When ZrNO$_{4}$ (C2/m) is calculated with r2SCAN+rVV10, the theoretical band-gap energy is 2.41 eV.

We ran DFT-r2SCAN on NbCoN$_{2}$ (P6$_{3}$mc) and found that its bulk modulus is 240 GPa.

We ran DFT-PBEsol on Pd$_{4}$NiSe (Cmmm) and found that its G-modulus is 42 GPa and its E is 117 GPa.

When AgSnBr3 (Cm) is calculated with r2SCAN+rVV10, the mass per unit volume is 5.14 g/cm3 and the cohesive energy is 2.85 eV atom⁻¹.

We ran DFT-HSE06 on perovskite erbium manganite (remark: 4f moments left out) and found that its magnetic moment is 0.00 μB per atom.

When Mg$_{2}$OCN$_{2}$ (C2/m) is calculated with r2SCAN+rVV10, the volume per atom is 10.0 A^3/atom.

When CoNiSe$_{4}$ (P2$_{1}$/c) is calculated with DFT-r2SCAN, the mass per unit volume is 6.81 g/cm3, the formation energy with respect to competing phases is 12 meV atom⁻¹, the cohesive energy is 3.57 eV atom⁻¹ and the DOS(E$_{F}$) is 0.23 per eV per atom.

When ScFeZn$_{2}$O$_{5}$ (Pm) is calculated with r2SCAN+U, the volume per atom is 11.6 A^3/atom.

When the (211) face of AlNiNb$_{6}$ (Pm-3) is calculated with DFT-r2SCAN, the E$_{surf}$ is 2.19 J m⁻².

In experiments on Ga1.5Fe0.5O3 (alloy, C2/m), the band gap is 2.78 eV (film, doped, optical transmission). When Ga$_{3}$FeO$_{6}$ (P-6m2) is calculated with DFT-HSE06, the theoretical band-gap energy is 3.11 eV.

When Ni$_{3}$EuSm$_{4}$C (Pmmn) is calculated with DFT-r2SCAN (remark: 4f levels left out), the theoretical band-gap energy is 0.00 eV.

We ran r2SCAN+rVV10 on Sc$_{2}$Ge$_{2}$Te$_{5}$ (C2/m) and found that its volume per atom is 28.9 A^3/atom.

We ran DFT-r2SCAN on Ca$_{4}$O$_{3}$ (P4/nmm) and found that its mass per unit volume is 2.88 g/cm3, its formation energy with respect to competing phases is 31 meV atom⁻¹, its cohesive energy is 5.14 eV atom⁻¹ and its DOS(E$_{F}$) is 0.05 per eV per atom.

When the (101) surface of Be2GaAl5Si2N10 (P21) is calculated with DFT-r2SCAN, the valence band maximum below the vacuum level is 5.45 eV.

We ran DFT-r2SCAN on WCuO$_{3}$ (R-3c) and found that its mass per unit volume is 9.21 g/cm3, its formation energy with respect to competing phases is 266 meV atom⁻¹, its cohesive energy is 5.66 eV atom⁻¹ and its DOS(E$_{F}$) is 0.30 per eV per atom.

When AuReN2 (P63/mmc) is calculated with DFT-r2SCAN, the volume per atom is 11.7 A^3/atom.

We ran DFT-r2SCAN on the (011) face of Fe$_{6}$Ca$_{5}$O$_{14}$ (Cmc2$_{1}$) (remark: perhaps lowered by a distortion) and found that its E$_{surf}$ is 1.08 J m⁻².

We ran DFT-r2SCAN on TaPdBO$_{6}$ (Pna2$_{1}$) and found that its volume per atom is 10.1 A^3/atom.

We ran DFT-r2SCAN on Cu$_{3}$Mn$_{5}$ (P4/mmm) and found that its formation energy from the elements is -0.02 eV atom⁻¹.

We ran r2SCAN linear response on Cu$_{3}$Nd$_{2}$Ca$_{2}$O$_{8}$ (I4/mmm) and found that its magnon bandwidth from linear-response theory is 605 meV, its θ$_{CW}$ (linear response) is -306 K, its linear-response magnon speed is 183.1 km s⁻¹ and its mean-field T_N from linear-response exchange constants is 467 K.

We ran r2SCAN+rVV10 on ScAs$_{3}$S$_{6}$ (P1) and found that its theoretical band-gap energy is 0.00 eV.

We ran DFT-r2SCAN on Ti$_{3}$BO (R-3m) and found that its bulk modulus is 190 GPa.

We ran DFT-HSE06 on VTiLa$_{2}$O$_{6}$ (C2/m) and found that its magnetic moment is 0.00 μB per atom.

We ran DFT-r2SCAN on Al$_{5}$N$_{4}$ (Cm) and found that its magnetic moment is 0.00 μB per atom.

When CuMoCa$_{2}$ (Cmcm) is calculated with DFT-r2SCAN (remark: the magnetic order is undecided), the magnetic moment is 0.01 μB per atom.

When Ga4O3 (P21/c) is calculated with DFT-r2SCAN, the mass per unit volume is 5.16 g/cm3, the formation energy with respect to competing phases is 23 meV atom⁻¹, the cohesive energy is 4.33 eV atom⁻¹ and the DOS(E$_{F}$) is 0.05 per eV per atom.

When molybdenum(III) oxide (Pbcn) (element: Mo) is calculated with PBEsol+U+V (U and V by linear response), the energy gap at the PBEsol+U+V level is 3.43 eV.

When CuMnS4 (P21/c) (double counting: following, bands: r2scan, kelvin: 600) is calculated with r2SCAN+DMFT at 600 K, paramagnetic, the paramagnetic DMFT band gap is 0.0 eV, the DMFT long-time local moment along one axis in the paramagnetic state, maximum over sites is 4.26 μB and the maximum DMFT instantaneous local moment √⟨m_z²⟩ is 4.36 μB.

When ZrBi$_{2}$O$_{5}$ (Fdd2) is calculated with r2SCAN+rVV10, the formation energy from the elements is -2.20 eV atom⁻¹.

When Sn$_{3}$UPm (Cmmm) is calculated with DFT-r2SCAN (remark: 4f moments left out), the maximum magnetic moment on an individual atom is 2.78 μB, the net magnetization is 0.00 T and the modulus of the electron spin polarization P(E$_{F}$) is 0.00 %.

We ran r2SCAN+rVV10 on Pt$_{2}$CoTe$_{4}$ (Fd-3m) and found that its formation energy from the elements is -0.25 eV atom⁻¹.

When Al$_{6}$Fe$_{4}$MnCd$_{4}$S$_{20}$ (C2) is calculated with DFT-r2SCAN, the formation energy from the elements is -0.94 eV atom⁻¹.